LiY4Zn (P4/mmm) / r2SCAN+D3(BJ)+SOC / density of states within about 0.2 eV of the Fermi energy: 1.189 states/eV per atom
BeMnO4Zn2 (I-42m), -0.8% [110] uniaxial strain / CAM-B3LYP / net magnetization: 0.62 μB/atom
Au2Br3IK6 (C2) / r2SCAN / frequency of the lowest Γ-point optical mode (negative values denote imaginary frequencies): 33.61 cm⁻¹ / direction-averaged optical dielectric constant: 2.911 / long-wavelength index of refraction (isotropic average): 1.706
AuInSb2 (P3m1), using the InGaSb2 cell parameters / HSE06 / calculated energy gap: 0.00 eV
Cd2MgS3 (P3m1), biaxially strained by -1% in the (0001) plane / r2SCAN / volume: 24.2 A^3/atom
Sc4NiCu3 (P4/mmm) / LDA / E_form: -0.32 eV per atom
AgAlO4Zn2 (I-42m) / PBEsol (remark: doubtful: the gap is so narrow that the bands may be inverted) / electron effective mass: 0.21 m0
TaNb5As2P4 (Imm2), -3% biaxial strain in the (001) plane / r2SCAN+SOC / volume: 16.0 A^3/atom
C3Si2Ti (P3m1) / r2SCAN+D3(BJ)-ATM / frequency of the lowest Γ-point optical mode (negative values denote imaginary frequencies): 63.42 cm⁻¹ / direction-averaged optical dielectric constant: 10.36 / long-wavelength index of refraction (isotropic average): 3.219
Co2Ge2Y (I4/mmm), +3% equibiaxial strain in (001), other strain components zero / PBEsol / density of states within about 0.2 eV of the Fermi energy: 0.864 states/eV per atom / E(ε) − E(0): 25.14 meV atom⁻¹ / average in-plane stress (tensile positive): 8.116 GPa
BaOTeZn (P6_3mc) / PBEsol / m_h* (harmonic average over directions): 0.329 m0 / G_H: 23.33 GPa / Young's modulus (Voigt–Reuss–Hill average): 60.25 GPa / stiffness matrix element C11: 91.44 GPa / stiffness matrix element C12: 45.78 GPa
V6IrAl (Pm-3) / PBEsol / ν_H: 0.297 / polycrystalline longitudinal sound velocity: 6.535 km/s / S-wave velocity of the polycrystalline material: 3.511 km/s / Θ_D (elastic): 493.3 K
SnGe7C2 (I-4m2), +1% biaxial strain in the (100) plane / r2SCAN / volume: 19.4 A^3/atom
manganese tantalate (MnTa2O6) (C2/m) / HSE06 / calculated energy gap: 3.75 eV
Ba3NF3 (Pm-3m) / r2SCAN+D3(BJ) / E_form: -2.85 eV per atom
chalcopyrite BeP2Sn / r2SCAN+rVV10 / volume: 19.8 A^3/atom
Cr6O (P-31m) / HSE06 / E_form: 0.95 eV per atom
CaP2RhRu (I-4m2) / HSE06 / density of states within about 0.2 eV of the Fermi energy: 0.245 states/eV per atom / G_H: 101.1 GPa / Young's modulus (Voigt–Reuss–Hill average): 246.5 GPa / stiffness matrix element C11: 312.5 GPa / stiffness matrix element C12: 120.2 GPa / stiffness matrix element C13: 78.30 GPa
AuGaIn2 (R3m) / AM05 / volume: 22.9 A^3/atom
Nb6CN5 (P-31m) / PBEsol / bulk resistivity at room temperature: 18.8 μΩ cm
AuCd-type MoPt, strained +2.4% in shear between [010] and [001] / PET-OMAD-S (machine-learned potential) / frequency of the lowest Γ-point optical mode (negative values denote imaginary frequencies): 92.49 cm⁻¹
Cr3N (P6_322), biaxially strained by -3% in the (0001) plane / PET-OMat-S (machine-learned potential) / E(ε) − E(0): 23.37 meV atom⁻¹ / average in-plane stress (tensile positive): -12.86 GPa
AsGaSZn (R3m) / BEEF-vdW / E_form: -0.58 eV per atom
Hf2IrSi2 (Immm) / SevenNet-0 (machine-learned potential) / E_form: -0.96 eV per atom
hexagonal close-packed nickel / PBEsol / volume: 10.4 A^3/atom [experimental value: Ni (Fm-3m): volume 10.94 Å³/atom (293 K, diffraction)]
As2CaCd2 (I4/mmm) / MACE-MPA-0 (machine-learned potential) / volume: 25.2 A^3/atom [experimental value: As2CaCd2 (P-3m1): volume 23.99 Å³/atom (diffraction)]
AlGaSe2 (Cm) / SG4 / electron effective mass: 0.30 m0
Bi2O8SrZr (C2/m) / r2SCAN (remark: doubtful) / direction-averaged optical dielectric constant: 5.440 / long-wavelength index of refraction (isotropic average): 2.332
Ba2CdO6W (I4/m), at 6 gigapascals / r2SCAN / calculated minimum direct band gap: 3.786 eV
NbPd2Pt (I4/mmm) / BEEF-vdW / volume: 16.0 A^3/atom
potassium niobate (KNbO3) (P4mm), -2% [001] uniaxial strain / HLE16 / direction-averaged optical dielectric constant: 5.817 / long-wavelength index of refraction (isotropic average): 2.412 / Δn (n_e − n_o): -0.268 [experimental value: unstrained KNbO3 (Amm2): electronic permittivity 4.69, refractive index 2.33 (at 633 nm), size of the birefringence 0.1478 (single crystal)]
CdPd6V3Zn2 (Cmmm) / HSEsol / volume: 14.0 A^3/atom